Simulation summary

We ran PBEsol on a sheet of Sn2PtS2Se4 (+0.8% biaxial strain in its plane) and found that its strain energy per atom is 1.212 meV/atom and its average in-plane stress σ2D (+ tensile, − compressive) is 0.702 N/m.
When delta-WN is calculated with r2SCAN (remark: doubtful: the k-mesh, or the interpolation on it, may be too coarse), the average DOS within approximately ±0.2 eV of the Fermi level is 0.493 states/eV per atom.
We ran PBEsol on AgHgAsS3 (Cc) and found that its CBM effective mass is 0.64 mₑ.
We ran vdW-DF-C09 on MnCo (Amm2) and found that its average DOS within approximately ±0.4 eV of the Fermi level is 1.318 states/eV per atom and its maximum local spin moment is 0.247 Bohr magnetons.
When In4P3Sb (Amm2) is calculated with r2SCAN, the bulk modulus is 60 GPa.
We ran HSE06@PBE on vacancy-ordered double perovskite Cs2PtCl6 and found that its calculated minimum direct energy gap is 3.413 eV. In experiments on Cs2PtCl6 (Fm-3m), the optical gap is 2.16 eV (powder).
We ran PBEsol on rocksalt AgBr (+1% (111) biaxial strain, out-of-plane dimension fixed) (remark: without LO-TO splitting) and found that its highest-frequency Γ mode without LO–TO splitting is 81 cm⁻¹. Measurements on unstrained AgBr (Fm-3m) find a highest zone-centre phonon of 79 cm⁻¹ (290 K, far-infrared reflection).
When InWO3 (Pm-3m) (starting from the R-3c structure) is calculated with PBEsol, the mass per unit volume is 9.260 g/cc, the average distance from each atom to its closest neighbor is 2.145 Å, the cell length a is 3.961 Å and the minimum nearest-neighbour distance for W is 1.981 Å.
When MgZnO2 (Cm) (Cm site ordering, fraction of unlike pairs = 50%) is calculated with PBEsol, the mass per unit volume is 4.261 g/cc, the average distance from each atom to its closest neighbor is 1.968 Å, the cell length a is 11.76 Å, the b-axis length is 3.269 Å, the length of lattice vector c is 7.621 Å and the interaxial angle β in the conventional cell is 103.8 °.
We ran RPBE on CsCl-type RhIn and found that its formation enthalpy is -0.4 eV per atom.
We ran PET-MAD-S 1.6 (machine-learned potential) on CsCdF2I (Pmmm) and found that its lowest Γ-point phonon frequency excluding acoustic modes (imaginary reported as negative) is 25.44 cm⁻¹.
We ran PBE on wurtzite MgO (P63mc) (+5.4% shear strain between [1-100] and [0001]) (remark: without LO-TO splitting) and found that its highest-frequency Γ mode without LO–TO splitting is 524 cm⁻¹. As measured, unstrained MgO (rocksalt, Fm-3m) has a highest zone-centre phonon of 396.5 cm⁻¹ (single crystal, 295 K, infrared reflectance).
We ran GLLB-SC on cubic perovskite CsGeCl3 and found that its calculated minimum direct energy gap is 1.631 eV.
We ran rev-vdW-DF2 on MoReSe4 (P-6m2) (P = 3 GPa) and found that its average volume per atom is 19 Å^3/atom.
When OsSe2 (Pnnm) is calculated with PBEsol, the formation enthalpy is -0.2 eV per atom. Measurements on OsSe2 (Pa-3) find a formation enthalpy of -28.7 kcal/mol, or -0.415 eV/atom (298 K).
We ran PBE+U on RbFe3F10 (I-42m) and found that its formation enthalpy is -2.5 eV per atom.
When Rh is calculated with PBE, the average volume per atom is 14 Å^3/atom. When it is measured, the volume is 13.75 Å³/atom (diffraction).
We ran PBEsol on BaPbTi2O6 (Pmm2) (+3% biaxial strain in the (001) plane) (remark: doubtful) and found that its CBM effective mass is 0.70 mₑ.
When TaZn2 (Fd-3m) (uniaxial [111] strain of +1%) is calculated with PBE, the cell length a is 7.110 Å, the mass per unit volume is 11.52 g/cc, the average distance from each atom to its closest neighbor is 2.651 Å, the distance from zinc to the closest atom in its first coordination shell is 2.503 Å, the largest Zn–ligand distance in the first coordination shell is 2.524 Å and the avg. transverse strain εT is -0.243 %.
When CuGa5Se8 (F-43m) is calculated with PBEsol, the lowest Γ-point phonon frequency excluding acoustic modes (imaginary reported as negative) is 41.19 cm⁻¹.
When BiO2 (P42/mnm) is calculated with rev-vdW-DF2, the calculated energy band gap is 0.0 eV. Measurements on BiO2 (monoclinic, C2/c) find an optical gap of 2.0 eV (powder, UV-Vis diffuse reflectance).
When ReO3-type WO3 ((110)-plane biaxial strain: +0.75%) is calculated with GW (G₀W₀@PBE), the calculated energy band gap is 0.9 eV. In experiments on unstrained WO3 (phase not stated), the band gap is 2.7 eV (indirect, approximate).
When PrOCl (P4/nmm) ((001)-plane biaxial strain: +3%) is calculated with SevenNet-0 (machine-learned potential), the strain energy per atom is 10.80 meV/atom and the ⟨σ∥⟩ (tension positive) is 2.857 GPa.
When AuBiS2 (P3m1) is calculated with LDA, the average DOS within approximately ±0.2 eV of the Fermi level is 0.258 states/eV per atom and the average band velocity magnitude at EF is 5.023 10⁵ m/s.
We ran PET-OMat-S (machine-learned potential) on LiMnF3 (R-3) ((11-20)-plane biaxial strain: -1%) and found that its strain energy per atom is 0.622 meV/atom and its ⟨σ∥⟩ (tension positive) is -0.846 GPa.
When GeSi9 (R3m) (-0.8% uniaxial strain along [0001]) is calculated with Tersoff (force field), the average volume per atom is 20 Å^3/atom.
We ran PW91 on InGaSeTe (P4/mbm) and found that its calculated energy band gap is 0.0 eV.
We ran PET-OMAD-S (machine-learned potential) on Cs2InBiF6 (Fm-3m) and found that its average volume per atom is 23 Å^3/atom.
When Ga4AlP4As (Imm2) ((001)-plane biaxial strain: -0.8%) is calculated with PBEsol, the average volume per atom is 20 Å^3/atom.
When LiCu7O4 (P2/m) is calculated with MACE-MPA-0+D3(BJ) (machine-learned potential) (remark: without LO-TO splitting), the highest-frequency Γ mode without LO–TO splitting is 829 cm⁻¹.
When ZrAl2Pb (Pmm2) (at the lattice parameters of ZrAl2Sn) is calculated with PBE, the average distance from each atom to its closest neighbor is 2.933 Å and the avg. NN distance at the Pb site (12 neighbors) is 3.074 Å.
We ran CHGNet 0.3.0 (machine-learned potential) on MoN (P6_3mc) (P = 8 GPa) and found that its average volume per atom is 11 Å^3/atom.